{"formula": "Mn1 O8 V3 Zn2", "sg": "R-3m", "xc": "PBEsol", "a [Å]": 5.822, "c [Å]": 14.88, "ρ [g cm⁻³]": 5.322, "⟨dNN⟩ [Å]": 1.970, "shortest V–neighbor distance in the first coordination shell [Å]": 1.997, "distance from V to its farthest first-shell neighbor [Å]": 2.011}
{"formula": "Ce2 Pt4 Sn3 Zn1", "sg": "P-4m2", "case": "-0.75% (110) biaxial strain", "xc": "PBEsol", "a [Å]": 4.428, "c [Å]": 10.66, "ρ [g cm⁻³]": 11.78, "⟨dNN⟩ [Å]": 2.733, "shortest Sn–neighbor distance in the first coordination shell [Å]": 2.548, "distance from Sn to its farthest first-shell neighbor [Å]": 2.630}
{"formula": "Cu7Si2", "sg": "P-3m1", "case": "at 6 GPa", "xc": "r²SCAN", "a [Å]": 3.992, "c [Å]": 7.354, "ρ [g cm⁻³]": 8.196, "⟨dNN⟩ [Å]": 2.410, "shortest Cu–neighbor distance in the first coordination shell [Å]": 2.382, "distance from Cu to its farthest first-shell neighbor [Å]": 2.852}
{"formula": "Heusler TiCo2Al", "sg": "Fm-3m", "experimental value": "a = 5.847 Å", "xc": "PBEsol", "a [Å]": 5.759, "ρ [g cm⁻³]": 6.700, "⟨dNN⟩ [Å]": 2.494, "shortest Ti–neighbor distance in the first coordination shell [Å]": 2.494, "distance from Ti to its farthest first-shell neighbor [Å]": 2.494}